Ba₂MgMoO₆ [Fm-3m] by sX-LDA → calculated E_g^dir 3.374 eV, median optical excitation energy 9.173 eV [expt.: band gap = 2.7 eV (powder, diffuse reflectance)]
In₅GaAs₆ [P3m1], on the lattice of In5GaP6 by r2SCAN+D4 → calculated E_g^dir 0.384 eV
C₆Cl₂N₂S₄ [P2₁/c], at 6 GPa by HSE06+D3(BJ) → calculated E_g^dir 1.160 eV
Na5AgAs2S8 [Pm], +1.5% uniaxial strain along [010] by M06-2X → calculated E_g^dir 5.289 eV
Ba₃P₂O₈ [R-3m] by HSE12s → calculated E_g^dir 7.359 eV
Mg₂Al₂Te₅ [P-3m1] by optB88-vdW → calculated E_g^dir 0.913 eV
C₆H₁₆Al₂Cl₄N₂ [P-1], at 0.5 GPa by DSH → calculated E_g^dir 9.521 eV
YScCu₂O₄ [P-3m1], -3.6% biaxial strain in the (0001) plane by HSE → calculated E_g^dir 3.938 eV
AlCuS₂ [R-3m], on the lattice of ScCuS2 by revTPSS → calculated E_g^dir 1.965 eV [expt.: unstrained AlCuS2 (chalcopyrite, I-42d): band gap = 3.49 eV]
HfZr₂Pt₄Bi₄ [I-42m], +3.38% shear strain between [100] and [001] by r2SCAN+rVV10 → calculated E_g^dir 0.656 eV
HgMg2S3 [P3m1], on the lattice of PbMg2S3 by vdW-DF → calculated E_g^dir 0.885 eV
MgAl₁₀O₁₆ [R3m], -1.6% uniaxial strain along [1-100] by evGW0@r2SCAN → calculated E_g^dir 8.072 eV
ordered Sr₀.₂₅Ca₀.₇₅Po [Pm-3m], +1.5% biaxial strain in the (110) plane, other dimensions held by HSEsol → calculated E_g^dir 2.074 eV, median optical excitation energy 4.936 eV
Cu₂HgSiSSe₃ [Cm] by r²SCAN → calculated E_g^dir 0.365 eV
Al₃BAs₃Sb [Amm2] by HSE → calculated E_g^dir 1.425 eV
X2-Sc₂SiO₅ [C2/c] by HSE → calculated E_g^dir 6.407 eV